{"compound": "AlRh3V4O16", "space_group": "C2/m", "method": "r2SCAN", "volume [Å³ per atom]": 12}
{"compound": "RhScRa3O6(1 0 0) surface", "space_group": "C2/m, monoclinic", "method": "r2SCAN", "surface energy [J/m²]": 0.4}
{"compound": "InBaLi3O4", "space_group": "P42/m, tetragonal", "method": "r2SCAN", "density [g/cm³]": 4.85, "energy above competing phases [meV/atom]": 38, "cohesive energy [eV/atom]": 4.40}
{"compound": "VNa3OS3", "space_group": "R3m, rhombohedral", "expt.": "VNa3OS3 (Cmc21): volume 21.35 Å³/atom (diffraction)", "method": "r2SCAN", "volume [Å³ per atom]": 20}
{"compound": "Cu11V3Sb2", "space_group": "P4mm, tetragonal", "method": "r2SCAN", "net moment [μB per atom]": 0.0}
{"compound": "Rh3Y2Ge(01-12) surface", "space_group": "R-3m, rhombohedral", "method": "r2SCAN", "surface energy [J/m²]": 1.6}
{"compound": "Al2Ga2As3P (1.4 µm, 1e15 cm⁻³ doping)", "method": "golden-rule ionisation rates on PBE orbitals with energies matched to HSE06", "electrons' ionisation threshold [eV]": 3.31}
{"compound": "GaRh2La2(1 1 -1) surface", "space_group": "C2/c, monoclinic", "method": "PET-MAD, on structures that it relaxed and DFT didn't", "remark": "on (11−1), nearest to Rh", "energy of N2's fragments side by side by a learned potential, which relaxed the structures [eV]": -1.81}
{"compound": "TlHg2TaO6", "space_group": "R-3", "method": "r2SCAN+rVV10", "net moment [μB per atom]": 0.0}
{"compound": "monazite-type bismuth phosphate", "space_group": "P21/c, monoclinic", "expt.": "BiPO4 (P21/m): volume 13.44 Å³/atom (diffraction)", "method": "r2SCAN", "volume [Å³ per atom]": 12}
{"compound": "ZrO2: monoclinic ZrO2 with 1 C and 2 Y added, and 2 Zr removed, structure 5e956a", "method": "PBEsol", "energy from the start [eV]": -0.29}
{"compound": "C15 Ir2La", "method": "PBE", "density [g/cm³]": 15.00, "energy above competing phases [meV/atom]": -115, "cohesive energy [eV/atom]": 7.01, "states at Fermi level [per eV per atom]": 0.37}
{"compound": "Ru2NpSi2", "space_group": "I4/mmm, tetragonal", "method": "r2SCAN", "net moment [μB per atom]": 0.0}
{"compound": "YPt6B2", "space_group": "R-3m", "method": "r2SCAN", "density [g/cm³]": 15.44, "energy above competing phases [meV/atom]": 43, "cohesive energy [eV/atom]": 6.31, "states at Fermi level [per eV per atom]": 0.37}
{"compound": "CoRh3Ir2P3", "space_group": "Imm2", "method": "PBEsol", "energy of formation [eV per atom]": -0.6}
{"compound": "ordered CuBr0.25Cl0.75", "space_group": "P-43m, cubic", "method": "r2SCAN+rVV10", "density [g/cm³]": 4.65, "energy above competing phases [meV/atom]": 56, "cohesive energy [eV/atom]": 3.25}